Computed values

| formula | space group | method | result | experiment |
|---|---|---|---|---|
| NaRuF6 | F-43m | r²SCAN | largest atomic magnetic moment 1.62 Bohr magnetons; magnetization 0.00 T; energy of the lowest non-ferromagnetic order relative to the ferromagnetic state -4.6 meV per magnetic atom | - |
| V5P4 | I4/m | the learned potential PET-OMATPES, at its own relaxed structure and not DFT's | volume after relaxation with a machine learning potential 14.19 Å^3/atom; formation energy from a machine learning potential at its own optimized geometries -0.826 eV atom⁻¹; ML-potential decomposition energy (negative if stable, all structures relaxed with the same potential) 82 meV/atom | - |
| CdP8Te | Pc | r2SCAN+rVV10 | formation energy per atom -0.07 eV atom⁻¹ | - |
| K2PbO3 | C2/m | r2SCAN+rVV10 | volume 16.1 Å^3/atom | K2PbO3 (P63/mcm): volume = 15.87 Å³/atom (diffraction) |
| NaLiSnSe2 | Pmn21 | HSEsol | theoretical energy band gap 0.68 eV | - |
| chromium(III) arsenite (CrAsO3) | Pnma | GGA-PBE | formation energy per atom -1.43 eV atom⁻¹ | - |
| Na2Fe2Cl9 | P-1 | r2SCAN+rVV10 | net magnetization 0.00 μ_B/atom | - |
| RbTbSe2 | R-3m | GGA-PBE | ρ_calc 5.32 g/cm³; E_compound − E_competing phases -161 meV/atom | - |